DFT results

SrCo2PAs (I4mm) by DFT (PBEsol) → incompressibility 84 GPa
Fe13Ga9 (C2/m), neutral Fe vacancy defect (site 5 of 6), 44-atom supercell by BEEF-vdW → electronic DOS in a window of about ±0.4 eV centered on the Fermi energy 0.748 states/eV per atom, near-EF spin polarization -46.39 %, total spin magnetic moment of the cell 54.02 Bohr magnetons, largest atomic spin magnetic moment 2.394 Bohr magnetons
(100)-oriented SrCaHgP2 surface (Cmc2_1), 8.5 Å thin film by HSE06 hybrid DFT → γ_surf 0.94 J/m^2
Pt2Ni3Al5 (P2/m), (110) surface, 10.9 Å film by mBEEF → workfunction 4.67 eV
α-Ta2C (P-3m1), Co on the Ta site, on 1 of 18 sublattice sites by HSE06 hybrid DFT (remark: doubtful: it includes the strain energy of another functional's geometry) → substitution energy E_sub 3.53 eV
BaZn2Sb2, thin film exposing the (100) face, roughly 13 angstroms thick, using the ordered phase's crystallographic axes, outermost zinc atoms replaced by copper by optB88-vdW → workfunction 3.91 eV
L10 CoPt by HISS → electronic DOS in a window of about ±0.4 eV centered on the Fermi energy 0.355 states/eV per atom, near-EF spin polarization -44.20 %, largest atomic spin magnetic moment 2.425 Bohr magnetons [observed: ordered moment = 1.7 μB (for Co, on a powder)]
TiTe2 (R-3m), two-dimensional structure, number of layers: 4 by DFT-LDA → workfunction 5.18 eV [observed: TiTe2 (1T-CdI2 type, P-3m1): work function = 5.5 eV ((001) face, very-low-energy electron diffraction)]
Ba5Bi2O2 (P4/mmm), neutral interstitial H atom, 36-atom supercell by HSE06 hybrid DFT → calculated occupied-unoccupied gap 0.000 eV
(101)-oriented CaNi4Sn2 surface (I4/mcm), 13.6 Å thin film by r2SCAN+rVV10+SOC (remark: doubtful: it includes the strain energy of another functional's geometry) → γ_surf 1.59 J/m^2
(001)-oriented Mn5Fe2 surface (C2/c), 6.2 Å thin film by DFT (PBEsol) (remark: doubtful) → calculated VBM–CBM gap 0.00 eV
La2Al2PbGe3 (P3m1) by DFT-LDA → mean atomic volume 23.7 Å^3/atom
Ga5PAs4 (Imm2), (100) surface, 7.9 Å film by r2SCAN meta-GGA → mean NN distance 2.394 angstrom, slab thickness between the outermost nuclei 6.528 angstrom, shortest interatomic distance 2.322 angstrom
Au3InGaSb (P2_1/m) by MACE-MPA-0 (machine-learned potential) → lowest optical phonon frequency at Γ (imaginary shown as negative) 32.03 1/cm
LaGe (Cmcm), (100) surface, 9.1 Å film by HISS → calculated VBM–CBM gap 0.00 eV [observed: bulk LaGe (Pnma): band gap = 0 eV (a metal, no gap)]
(110)-oriented SrMg2Au surface (Cmcm), 16.4 Å thin film by r2SCAN meta-GGA → mean NN distance 2.875 angstrom, slab thickness between the outermost nuclei 14.94 angstrom, shortest interatomic distance 2.700 angstrom
(110)-oriented TaWGe2Si2 surface (P4/mmm), 6.9 Å thin film by DFT (PBEsol) → electronic DOS in a window of about ±0.2 eV centered on the Fermi energy 0.772 states/eV per atom
Al2Te5 (Cmc2_1) by r2SCAN+rVV10 → mean atomic volume 33.0 Å^3/atom
Pd8Ga2Ge (Immm), neutral interstitial O atom, 33-atom supercell by r2SCAN meta-GGA → largest displacement of a host atom 0.694 angstrom
Na4LiRuO4 (C2) by DFT (PBEsol) (remark: doubtful) → electron effective mass m* 6.58 m_0
(110)-oriented alpha-ZrSi surface, 5.0 Å thin film by HSE06 hybrid DFT (remark: doubtful: it includes the strain energy of another functional's geometry) → γ_surf 1.97 J/m^2
Ca2LaInSeS3 (Pm) by HSE06 hybrid DFT → formation energy from the elements -1.83 eV/atom
(11-20)-oriented ordered Hg0.75Zn0.25Te surface (R3m), 4.5 Å thin film by DFT (PBEsol) → electron affinity (EA) 3.59 eV
VB (I4_1/amd) by DFT (PBEsol) → electronic DOS in a window of about ±0.2 eV centered on the Fermi energy 0.336 states/eV per atom
(11-20)-oriented BaAgBi surface (P-6m2), 4.9 Å thin film by HSE06 hybrid DFT → electron affinity (EA) 2.65 eV
B2 CaPd by r2SCAN meta-GGA → cell parameter a 3.506 angstrom [observed: a = 3.518 Å (cP2)]
Al5GaS6 (Cm) by r2SCAN meta-GGA (remark: doubtful: it includes the strain energy of another functional's geometry) → formation energy from the elements -0.96 eV/atom
Pt3O4 (Pm-3n) by HSE03 → electronic DOS in a window of about ±0.4 eV centered on the Fermi energy 0.405 states/eV per atom
CdI2-type SiS2, two-dimensional structure, number of layers: 3 by HISS → electron effective mass m* 0.26 m_0
MgSc2Co (P4/mmm) by HSE06 hybrid DFT (remark: doubtful: it includes the strain energy of another functional's geometry) → formation energy from the elements -0.31 eV/atom
BN (F-43m), Co on the B site, Co doping level: 3.7% by r2SCAN meta-GGA → total spin magnetic moment of the cell 2 Bohr magnetons, largest atomic spin magnetic moment 1.489 Bohr magnetons
(10-10)-oriented MgCN2 surface (R-3m), 5.6 Å thin film by DFT (PBEsol) (remark: doubtful: the cells may differ in a second way, such as a distortion that only some of them made, so their differences needn't come from the stated change) → ionization potential (IP) 5.22 eV